| Crystal | Symmetry | Case | Method | Remark | Calculated smallest direct gap [eV] | expt. |
|---|---|---|---|---|---|---|
| MgSiO3 | R32 | -2.4% uniaxial strain along [1-100] | HSE06@PBE | - | 7.012 | unstrained MgSiO3 (enstatite, Pbca): band gap 8.8 eV (300 K, normal-incidence specular reflectance) |
| B1 AlN | - | biaxial ε∥ = -1%, (001) plane | HSE06@PBE | - | 6.909 | AlN (F-43m): smallest direct gap 5.93 eV (film, spectroscopic ellipsometry) |
| tetragonal YNbO4 | I41/a | at 5 GPa | HSE06@PBE | - | 6.106 | YNbO4 (C2/c) at ambient pressure: band gap 4.1 eV |
| YSc3B2N6 | No. 8 | biaxial ε∥ = -1%, (100) plane | r²SCAN+rVV10 | - | 2.571 | - |
| Ga2SeS | No. 187 | - | HSE06@PBE | - | 1.825 | - |
| AlGaInN3 | No. 156 | biaxial ε∥ = +1.5%, (0001) plane | HSE06@PBE | - | 1.894 | - |
| zinc-blende SiGe | F-43m | - | GW (G0W0 from PBE) | - | 2.548 | - |
| RbK5Cl6 | C2/m | +2.25% biaxial strain in the (100) plane | PBE0 | - | 7.088 | - |
| Sn4S5Se3 | - | freestanding sheet | hybrid DFT (HSE06) | - | 1.772 | - |
| ZrSiO4 | No. 65 | - | DFT (PBE) | - | 1.336 | - |
| Na2S | Fm-3m | - | GW (G0W0 from PBE) | - | 4.502 | - |
| zinc blende AlAs | - | sheared by +1.5% between the [001] and [110] axes | GW (G0W0 from PBE) | - | 2.407 | unstrained AlAs (F-43m): smallest direct gap 3.13 eV |
| CdSnS2 | No. 8 | - | LDA (VWN) | doubtful: the gap is so narrow that the bands may be crossed or inverted | 0.802 | - |
| Sb2S3 | - | freestanding sheet, in-plane εxx = εyy = +2% | hybrid DFT (HSE06) | - | 2.013 | - |
| GeTiO4 | No. 65 | - | DFT-LDA | - | 1.111 | - |
| MoSTe | - | sheet, +2% uniaxial strain along a shortest lattice vector | HSE06@PBE | - | 1.767 | - |